Calculated properties

Calculations on CdO4Sn2Zn (space group #99) with DFT-r2SCAN yield a calculated minimum direct energy gap of 1.369 eV.

Calculations on P2PbSi (space group #160) (+1.6% biaxial strain in the (0001) plane, other dimensions held) with DFT-HSE06 yield a calculated minimum direct energy gap of 1.462 eV.

Calculations on Ba2LaO6Ta (space group #148) with DFT-PBEsol yield a calculated minimum direct energy gap of 3.673 eV.

With HSE03, we obtain for ZrHf3O8 (space group P2/m) (on the lattice of ZrTi3O8) a calculated minimum direct energy gap of 5.630 eV.

Calculations on AgAlO2 (space group P63/mmc) (at 8 GPa) with PBE+D3(BJ) yield a calculated minimum direct energy gap of 2.741 eV.

Calculations on CdCsF2I (space group #47) (-0.5% biaxial strain in the (001) plane) with PBE0@PBE yield a calculated minimum direct energy gap of 4.011 eV.

Calculations on Zn3SSe2 (space group Cmc21) (-1.5% biaxial strain in the (100) plane) with HSE06@PBE yield a calculated minimum direct energy gap of 2.723 eV.

Calculations on S4SnZr (space group #10) with DFT-HSE06 yield a calculated minimum direct energy gap of 1.475 eV.

With DFT-HSE06, we obtain for cinnabar-type HgO a calculated minimum direct energy gap of 2.416 eV.

Experiment gives GeS (Pnma) a smallest direct gap of 1.7 eV (single crystal, 20 K, photoreflectance). Calculations on α-GeS with SCAN yield a calculated minimum direct energy gap of 1.307 eV.

With DFT-PBE, we obtain for Ag3Bi2S6Sb (space group #164) (at 3 GPa) (remark: doubtful: the gap is so narrow that the bands may be crossed or inverted) a calculated minimum direct energy gap of 0.788 eV.

Calculations on Li2NbO6Sb (space group #148) (+1.5% uniaxial strain along [0001]) with DFT-PBE yield a calculated minimum direct energy gap of 2.615 eV.

With DFT-PBEsol, we obtain for AlCdInO4 (space group #160) (-0.8% biaxial strain in the (11-20) plane) a calculated minimum direct energy gap of 1.125 eV.

With PBEsol0, we obtain for Ge2SSe3Sn2 (space group #6) (-2.4% uniaxial strain along [100]) a calculated minimum direct energy gap of 1.860 eV.

With DFT-PBE, we obtain for HfZrGe4Si2O16 (space group C2/m) (-2.25% biaxial strain in the (001) plane, other dimensions held) a calculated minimum direct energy gap of 1.999 eV.

Calculations on Al3InO8Zn2 (space group #166) (at 4 GPa) with DFT-HSE06 yield a calculated minimum direct energy gap of 4.853 eV.

With HSE06@PBE, we obtain for Al4As2PSb (space group #6) (+1.5% uniaxial strain along [001]) a calculated minimum direct energy gap of 1.293 eV.

In experiments on CSi (cubic, F-43m), the smallest direct gap is 6.0 eV (300 K). With HSE06@PBE, we obtain for 2H-CSi a calculated minimum direct energy gap of 5.076 eV.

Calculations on KRbSe3 (space group #36) (on the lattice of RbKS3) with HSE06@PBE yield a calculated minimum direct energy gap of 1.547 eV.

With DFT-PBE, we obtain for Ge3O8Sn (space group #12) a calculated minimum direct energy gap of 0.878 eV.

Experiment gives BrLi (Fm-3m) a band gap of 7.95 eV (NaCl structure). With PBE+D3, we obtain for rock salt BrLi (space group #225) a calculated minimum direct energy gap of 5.100 eV.

With HSE06@PBE, we obtain for BMgNaO3 (space group #15) a calculated minimum direct energy gap of 5.360 eV.

Calculations on KLaO6Sn2 (space group #123) (+2.4% biaxial strain in the (001) plane) with DFT-HSE06 yield a calculated minimum direct energy gap of 3.337 eV.

In the lab, LiInSe2 (Pna21) shows a band gap of 2.83 eV (298 K). Calculations on alpha-NaFeO2-type LiInSe2 (space group R-3m) with PBE0@PBE yield a calculated minimum direct energy gap of 2.446 eV.